Calculated properties

CsK₂Br₃ in Immm, No. 71 / HSE06 / calculated band gap 5.51 eV
MgSc₂SnO₆ in R3, No. 146 / LDA / mean electron effective mass 0.56 m_e
TaTi₂W₃ in P4/mmm, No. 123 / vdW-DF2 / formation energy 0.01 eV/atom
MgMoN₂ in P6₃/mmc, No. 194, -4.5% biaxial strain in the (10-10) plane / r²SCAN / lattice constant c 10.05 Å / density 6.835 g/cm³ / mean distance to the nearest neighbour 2.063 Å / shortest distance from Mo to its first shell of neighbours 2.065 Å / longest distance from Mo to its first shell of neighbours 2.134 Å / strain normal to the (10-10) plane 2.316 %; vs experiment: unstrained MgMoN2 (P63/mmc): c = 10.472 Å (powder XRD)
Ti6SnSb2 in P-62m / r2SCAN+SOC / volume 19.0 Å³/atom
InS in Pnnm, No. 58, -4.5% biaxial strain in the (010) plane / r²SCAN / longest distance from S to its first shell of neighbours 2.549 Å / strain normal to the (010) plane 1.942 %
HgSc₄As₄Se in R3m, No. 160, -3% uniaxial strain along [11-20] / PBEsol / energy relative to the unstrained cell 1.868 meV/atom / uniaxial stress, positive in tension -0.767 GPa
ordered Ga₀.₅Al₀.₅Te₀.₁₂₅Se₀.₈₇₅ in P3m1, No. 156, +2% uniaxial strain along [11-20] / rVV10 (remark: without LO-TO splitting) / highest zone-center phonon frequency 431 cm-1
Au₃Sn₆BiSb₂ in C2/m, No. 12, -0.75% uniaxial strain along [001] / r²SCAN / lattice constant a 7.392 Å / lattice constant b 12.73 Å / lattice constant c 7.065 Å / density 9.331 g/cm³ / mean distance to the nearest neighbour 2.883 Å / shortest distance from Sn to its first shell of neighbours 2.802 Å
BaPbCdO₂Cl₂ in Cm, No. 8 / mBJ / mean electron effective mass 0.95 m_e
RuNiCu in P4mm, No. 99 / PBEsol+DMFT / largest lasting moment of a d shell in the paramagnet 0.321 μB / largest instantaneous moment of a d shell 1.597 μB / mass enhancement of the quasiparticles 1.614
ZnAg₂SnTe₄ in I-42m, No. 121 / r²SCAN / calculated band gap 0.00 eV
Pd2B in I4/mcm / r2SCAN+rVV10 / density of states within about 0.4 eV of the Fermi level 0.363 states/eV per atom
NaAgF₂ in P2₁/m, No. 11 / r²SCAN / shear modulus (Hill average) 18.12 GPa / Young's modulus (Hill average) 49.75 GPa / Poisson's ratio (Hill average) 0.372 / longitudinal speed of sound in a polycrystal 4.116 km/s / transverse speed of sound in a polycrystal 1.856 km/s / elastic Debye temperature 262.9 K
CaIn₄Zn₂ in I4/mmm, No. 139 / PBEsol / density of states within about 0.2 eV of the Fermi level 0.309 states/eV per atom
V4CrMn in P4/mmm / optB86b-vdW / density of states within about 0.2 eV of the Fermi level 0.853 states/eV per atom
GeSiCSn in P3m1, No. 156 / PBEsol (remark: without LO-TO splitting) / highest zone-center phonon frequency 693 cm-1
Ru2Ag in P-6m2 / PBEsol / lowest optical phonon at the zone centre (negative if imaginary) 47.92 cm⁻¹
calomel (HgCl) / HSE06+D3 (remark: doubtful: two programs disagree under rev-vdW-DF2) / lattice constant a 4.576 Å; vs experiment: a = 4.478, c = 10.91 Å (calomel, tetragonal)
MgPd₅ in Cmmm, No. 65 / AM05 / volume 14.6 Å³/atom
TiMoS3Se in P3m1, +0.75% uniaxial strain along [11-20] / r2SCAN+D3(BJ) / density of states within about 0.2 eV of the Fermi level 0.357 states/eV per atom / energy relative to the unstrained cell 0.553 meV/atom / uniaxial stress, positive in tension 1.201 GPa
RbNaMg2Sb2 in P4mm / PBEsol / elastic constant C33 17.40 GPa / elastic constant C44 7.87 GPa / Poisson's ratio (Hill average) 0.254 / longitudinal speed of sound in a polycrystal 3.088 km/s / transverse speed of sound in a polycrystal 1.772 km/s / elastic Debye temperature 186.4 K
Hf₂GaBi₃ in P-4m2, No. 115, -4.5% biaxial strain in the (001) plane / r2SCAN+SOC / density of states within about 0.2 eV of the Fermi level 0.271 states/eV per atom / energy relative to the unstrained cell 63.02 meV/atom / mean in-plane stress, positive in tension -10.08 GPa
AlBP₂ in Cm, No. 8 / r²SCAN / bulk modulus 115 GPa